* NiFe in #12: PBEsol magnetic moment 1.57 μB/atom; vs experiment: NiFe (alloy, Fm-3m): saturation moment per atom 1.64 μB (magnetic induction)
* VHf3S4Se4 in P-3m1: PBE+D3(BJ) magnetic moment 0.09 μB/atom
* Fe2Co2PdNi3 in #25: MS2 magnetic moment 1.44 μB/atom
* MnMoCS in P-6m2: PBE magnetic moment 0.58 μB/atom
* TiRuO4 in #31, -1.5% strain applied along the [001] axis: PBEsol magnetic moment 0.01 μB/atom
* MnFe6Co in #123, (001) in-plane biaxial strain of -1.5%: PBE magnetic moment 2.02 μB/atom
* Fe2Se3O9 in #176, +1.5% strain applied along the [0001] axis: r2SCAN (remark: not the ground state) magnetic moment 0.71 μB/atom
* Mg7Mn in #225, at the lattice parameters of Mg7Ti: PBE magnetic moment 0.47 μB/atom